First-principles data

When AuPd (alloy, Fm-3m) is measured, the resistivity is 23.53 μΩ cm (293 K, recommended value from a critical evaluation of measurements). According to r2SCAN, AuPd in P3m1, no. 156 has a resistivity ρ at 300 K of 8.8 μΩ-cm. In the lab, SnO2 (P42/mnm) shows a refractive index of 1.997 (at 589 nm). According to HSE06+BSE, α-PbO2-type SnO₂ in Pbcn, no. 60 has a refractive index at 589 nm including excitonic effects of 2.154.